According to MACE-MPA-0 (machine-learned potential), Li3Si2 (No. 127) has an atomic volume of 15 Å³/atom. According to PBE, BaMgC2O6 (No. 166) has an atomic volume of 13 Å³/atom. When it is measured, the volume is 12.21 Å³/atom (diffraction).